DyCuGe (P63mc): theory against experiment

Lattice constant a: calculated: vdW-DF2 4.361 Å; DFT (PBEsol) 4.209 Å; revPBE 4.279 Å; r2SCAN meta-GGA 4.211 Å; SCAN 4.188 Å; PBE0 4.256 Å; revPBE+D3 4.216 Å; HSE06 hybrid DFT 4.254 Å; DFT-LDA 4.166 Å; r²SCAN+D3 4.201 Å; AM05 4.213 Å; r²SCAN0 4.225 Å; DFT (PBE) 4.259 Å; LAK 4.281 Å | experiment: 4.231 Å (polycrystal, 300 K, powder XRD)
Lattice constant c: calculated: HSE06+D3 6.957 Å; PBE0 7.199 Å; DFT (PBEsol) 7.086 Å; LAK 7.34 Å; B3LYP 7.453 Å; HSEsol 7.095 Å; r2SCAN meta-GGA 7.305 Å; RPBE 7.421 Å; rVV10 7.258 Å; SCAN 7.194 Å; r²SCANh 7.284 Å; HSE06 hybrid DFT 7.233 Å; DFT-LDA 6.985 Å; DFT (PBE) 7.279 Å | experiment: 7.179 Å (polycrystal, 300 K, powder XRD)